Crystal & Symmetry & Method & Volume [Å³/atom] & observed \\
\hline
Mn3Si & Pm-3n & DFT-r2SCAN & 12.7 & Mn3Si (Fm-3m): volume = 11.67 Å³/atom (diffraction) \\
Be2Ge2AsP3 & C2 & r2SCAN+rVV10 & 17.9 & - \\
Pm4HgS2 & R-3m & r2SCAN+rVV10 & 27.1 & - \\
WSi & Cmcm & DFT-r2SCAN & 14.1 & - \\
Ti2NbPd & P4/mmm & DFT-r2SCAN & 16.4 & - \\
CeFe3(BO3)4 & R32 & r2SCAN+U & 10.2 & - \\
Sc5NCl8 & C2/m & DFT-r2SCAN & 20.7 & - \\
InSnTe & R-3m & DFT-r2SCAN & 37.1 & - \\
MgTiN2 & R-3m & r2SCAN+rVV10 & 9.7 & - \\
MgZn2-type TmRu2 & - & DFT-r2SCAN & 17.1 & - \\
La3InTe2 & C2/m & DFT-r2SCAN & 35.0 & - \\
MgSc4S7 & Cm & r2SCAN+rVV10 & 19.0 & - \\
Mg8In & C2/m & DFT-r2SCAN & 22.5 & - \\
Gd4AsSe3 & R-3m & DFT-r2SCAN & 24.9 & - \\
moganite (SiO2) & C2/c & DFT-r2SCAN & 12.6 & volume = 12.67 Å³/atom (298 K, diffraction) \\
YSc2Te & Cmcm & r2SCAN+rVV10 & 25.4 & - \\
Mg2PtSi2 & C2/m & DFT-r2SCAN & 17.0 & - \\
Li4CuGa3 & P-4m2 & DFT-r2SCAN & 13.9 & - \\
Ba3Sn5 & Cmcm & DFT-r2SCAN & 35.6 & volume = 34.51 Å³/atom (diffraction) \\
MgSn(BO3)2 & R-3 & DFT-r2SCAN & 9.6 & volume = 9.55 Å³/atom (diffraction) \\
SrTa8O14 & Pbam & DFT-r2SCAN & 12.3 & - \\
Li2GeS3 & Cc & r2SCAN+rVV10 & 20.0 & - \\
BaS3 & Aea2 & r2SCAN+rVV10 & 27.8 & BaS3 (P21212): volume = 24.16 Å³/atom (diffraction) \\
orthorhombic perovskite NdRhO3 & - & DFT-r2SCAN & 12.2 & volume = 12.01 Å³/atom (294 K, diffraction) \\
K3Ge3N5 & P-1 & DFT-r2SCAN & 15.7 & - \\
perovskite SmGaO3 & - & DFT-r2SCAN & 11.3 & - \\
Gd3Pd4Si4 & Immm & DFT-r2SCAN & 18.9 & - \\
Li3ScIn4 & R-3m & DFT-r2SCAN & 20.2 & - \\
Sr2Hf7O16 & R-3 & r2SCAN+rVV10 & 12.4 & - \\
ScVO & P4/nmm & DFT-r2SCAN & 12.1 & - \\
MgHg4Te5 & R3m & r2SCAN+rVV10 & 34.5 & - \\
Ca6SeS5 & C2/m & DFT-HSE06 & 23.6 & - \\